First-principles data

Compound; Symmetry; System; Functional; Remark; Result; experiment
AgZnGe; F-43m; -; vdW-DF3-opt1; without LO-TO splitting; top zone-centre optical mode 167 1/cm; -
BiSc3S2Te4; R3m; -; r²SCAN+D3(BJ); -; volume 28 Å³/atom; -
Ba2LaNbO6; R-3; -; PBEsol; -; volume 16 Å³/atom; Ba2LaNbO6 (C2/m): volume = 16.10 Å³/atom (diffraction)
Lu2GaTe; R-3m; -; PBEsol; -; ΔEf -0.8 eV atom⁻¹; -
K6OTe2; Fm-3m; -; HSE06; -; electron band mass 0.31 m₀; -
Au3Cu; Pm-3m; -2% biaxial strain in the (110) plane; LDA; doubtful: the k-mesh, or the interpolation on it, may be too coarse; "N(E) within ~0.2 eV of EF 0.262 states/eV per atom; mean carrier speed at the Fermi energy 8.829 10⁵ m/s"; -
LiBaSb; P-6m2; -; PBEsol; doubtful; "direction-averaged optical dielectric constant 11.28; directionally averaged lattice thermal conductivity κL at 300 K 4.240 W/m·K; κph(300 K) perpendicular to the c axis 4.346 W/m·K; lattice contribution to the c-axis thermal conductivity at 300 K 4.030 W/m·K; mean κ_lat of the monoisotopic crystal at T = 300 K 4.352 W/m·K; directionally averaged long-wavelength refractive index 3.359"; -
Sr2Ca4TeSe5; C2; -; GW (G0W0@r²SCAN); -; calculated Eg 3.6 eV; -
Ga2PAs; P3m1; +1% biaxial strain in the (0001) plane, other dimensions held; vdW-DF2; -; "E_strain 1.873 meV/atom; average in-plane stress (tensile positive) 1.211 GPa"; -
La2Sc2Ge2N; I4/mmm; -; HSE06; -; ΔEf -1.3 eV atom⁻¹; -
Tl3AsSe3; R3m; -; PBEsol; -; calculated Eg 0.3 eV; band gap = 1.3 eV
KTaF6; R-3; keeping the TlTaF6 lattice; PBEsol; -; "lowest optical phonon frequency at Γ (imaginary shown as negative) 44.61 1/cm; direction-averaged optical dielectric constant 1.660; directionally averaged long-wavelength refractive index 1.288; extraordinary minus ordinary refractive index 0.000"; -
Cd2HgZn3S6; P3m1; under biaxial strain of +2% in the (10-10) plane; Stillinger-Weber (force field); -; volume 23 Å³/atom; -
tetragonal BaO2; I4/mmm; -0.75% uniaxial strain along [110]; r2SCAN; -; lowest optical phonon frequency at Γ (imaginary shown as negative) 165.1 1/cm; -
ordered Na0.5Li0.5GaTe2; I-4; -; PBEsol; -; θD^el 140.8 K; -
CsAuC2; P42/mmc; -; PBEsol; -; "direction-averaged optical dielectric constant 3.958; directionally averaged long-wavelength refractive index 1.989; extraordinary minus ordinary refractive index -0.442"; -
ZnAl3; I4/mmm; -; OFR2; -; "N(E) within ~0.2 eV of EF 0.369 states/eV per atom; mean carrier speed at the Fermi energy 14.19 10⁵ m/s"; -
KInO2; R3m; -; PBEsol; -; ΔEf -1.6 eV atom⁻¹; -
ReRh2; Cmcm; -; vdW-DF-cx; -; N(E) within ~0.2 eV of EF 0.641 states/eV per atom; -
Mg2Ti2Pd; I4/mmm; -; HISS; without LO-TO splitting; top zone-centre optical mode 261 1/cm; -
PtAl7; Fm-3m; -; PET-OMat-S (machine-learned potential); -; "vL (polycrystal) 4.998 km s⁻¹; shear sound speed (polycrystalline) 2.546 km s⁻¹; θD^el 339.6 K"; -
CaCd2ZnTe4; R3m; -; HSE06; -; ΔEf -0.8 eV atom⁻¹; -
ordered MgS0.25Se0.75; Cm; -; r2SCAN; -; "crystal density 2.999 g cm⁻³; average nearest-neighbor distance 2.516 angstrom; a-axis length 15.26 angstrom; b lattice parameter 4.174 angstrom; unit cell dimension c 7.226 angstrom; lattice parameter β (conventional cell) 118.2 degrees"; -
Ca2Co3Au; R-3m; under biaxial strain of -1% in the (10-10) plane; r2SCAN; -; lowest optical phonon frequency at Γ (imaginary shown as negative) 114.1 1/cm; -
Sr4TiSnO8; C2/m; -; LDA+U; doubtful; electron band mass 2.25 m₀; -
HfNbC2; R-3m; -; MGGAC; -; "N(E) within ~0.2 eV of EF 0.300 states/eV per atom; mean carrier speed at the Fermi energy 6.803 10⁵ m/s"; -
KBe2BO3F2; R32; -2.25% biaxial strain parallel to (10-10), zero out-of-plane strain; r2SCAN; -; "average nearest-neighbor distance 1.576 angstrom; shortest bond length from F to its first coordination sphere 1.516 angstrom; maximum first-shell bond length around fluorine 1.516 angstrom"; -
ordered Mg0.5Zn0.5S0.875Se0.125; P3m1; -; HSE06; -; calculated minimum direct band gap 3.162 eV; -
Sb2SSeTe; P21/m; +3% biaxial strain in the (010) plane, other dimensions held; rVV10; -; "E_strain 8.501 meV/atom; average in-plane stress (tensile positive) 1.290 GPa"; -
NbWS3Te; P3m1; -; r²SCAN+D3(BJ); -; ΔEf -0.9 eV atom⁻¹; -
ordered ZnS0.5Se0.5; P3m1; under biaxial strain of +0.5% in the (0001) plane; PBEsol; -; "E_strain 0.346 meV/atom; average in-plane stress (tensile positive) 0.711 GPa"; -
La2Pd2GeAs; P-6m2; -; HSE06; -; compression modulus 95 GPa; -